Simulation summary

DD-RSH-CAM run on CaPbCl4 (C2/m) finished: calculated smallest valence-to-conduction band gap at the same k-point = 5.928 eV
GLLB-SC run on Be2Si2P3Sb (C2) finished: calculated smallest valence-to-conduction band gap at the same k-point = 1.465 eV
DFT (r2SCAN) run on InGa2AlAs4 (Pm), -1.5% axial strain in the [100] direction finished: calculated smallest valence-to-conduction band gap at the same k-point = 0.756 eV
HSEsol run on NaGaTe2 (I4/mcm) finished: calculated smallest valence-to-conduction band gap at the same k-point = 0.900 eV
hybrid DFT (HSE06) run on Cs2PoI6 (Fm-3m), +4.5% equibiaxial strain in (110) finished: calculated smallest valence-to-conduction band gap at the same k-point = 2.506 eV
HSE06+D3 run on S (P3221), +1.5% uniaxial strain along [0001], other dimensions held finished: calculated smallest valence-to-conduction band gap at the same k-point = 3.482 eV, strain-induced change in total energy = 2.347 meV per atom, stress along the uniaxial loading direction (positive for tension) = 1.994 GPa
HSE12s run on Ag3PO4 (P-43m) finished: calculated smallest valence-to-conduction band gap at the same k-point = 3.262 eV
HSE06+D3(BJ) run on InGa5Te3Se3 (Cm), +1% equibiaxial strain in (001) finished: calculated smallest valence-to-conduction band gap at the same k-point = 1.720 eV
SCAN+rVV10 run on Cu4AlGa2BS8 (C2), -1.5% biaxial strain in the (001) plane finished: calculated smallest valence-to-conduction band gap at the same k-point = 1.821 eV
evGW@r²SCAN run on KrF3 (P2_1/c), at p = 1.5 GPa finished: calculated smallest valence-to-conduction band gap at the same k-point = 7.934 eV
LDA (VWN) run on SbGaO3 (Pm-3m) finished: calculated smallest valence-to-conduction band gap at the same k-point = 1.175 eV
GLLB-SC run on Y3ScO6 (R-3), at p = 4 GPa finished: calculated smallest valence-to-conduction band gap at the same k-point = 8.358 eV
DFT (LDA) run on Sr3Nb2O8 (R-3m) finished: calculated smallest valence-to-conduction band gap at the same k-point = 4.183 eV
evGW0@PBEsol run on Cs2PdHgBr6 (I4/mmm), -3% axial strain in the [100] direction finished: calculated smallest valence-to-conduction band gap at the same k-point = 2.540 eV
DFT (LDA) run on Zr2N2O (C2/m) finished: calculated smallest valence-to-conduction band gap at the same k-point = 1.946 eV
HSE06+D3 run on LuI3 (P6_3/m) finished: calculated smallest valence-to-conduction band gap at the same k-point = 3.352 eV, orientationally averaged effective hole mass (harmonic average) = 0.466 m_e [observed: LuI3 (R-3): band gap = 4.2 eV]
HSE06+D3(BJ) run on Pt5PdS12 (C2/m), uniaxially strained by +1.6% along [100], zero transverse strain finished: calculated smallest valence-to-conduction band gap at the same k-point = 1.353 eV, orientationally averaged effective hole mass (harmonic average) = 1.295 m_e
hybrid DFT (HSE06) run on Ag2Mo2O7 (P-1), +2% biaxial strain in the (100) plane finished: calculated smallest valence-to-conduction band gap at the same k-point = 3.513 eV, strain-induced change in total energy = 1.400 meV per atom, direction-averaged in-plane stress σ_ip (positive for tension) = 0.761 GPa [observed: unstrained Ag2Mo2O7 (P-1): smallest direct gap = 2.71 eV (diffuse reflectance)]
DFT (r2SCAN) run on Ba2LaTaO6 (R-3), (11-20)-plane biaxial strain: -1.5%, cell clamped out of plane (remark: doubtful: the cells may differ in a second way, such as a distortion that only some of them made, so their differences needn't come from the stated change) finished: calculated smallest valence-to-conduction band gap at the same k-point = 4.303 eV
DD-RSH-CAM run on monoclinic Y2O3 (C2/m) finished: calculated smallest valence-to-conduction band gap at the same k-point = 7.093 eV, median energy of optical excitations = 11.99 eV [observed: Y2O3 (Ia-3): band gap = 5.5 eV]
DD-r²SCANH run on COSe (R3m), +3% equibiaxial strain in (10-10) finished: calculated smallest valence-to-conduction band gap at the same k-point = 7.775 eV
HSE06@PBE run on Ag2PbGeO4 (P-6m2) finished: calculated smallest valence-to-conduction band gap at the same k-point = 2.359 eV
DFT-PBEsol run on MgZnSi2O6 (P3m1), in the CdZnSi2O6 lattice finished: calculated smallest valence-to-conduction band gap at the same k-point = 0.867 eV
LAK run on As2SSe2 (R-3m), -1.2% axial strain in the [11-20] direction finished: calculated smallest valence-to-conduction band gap at the same k-point = 0.798 eV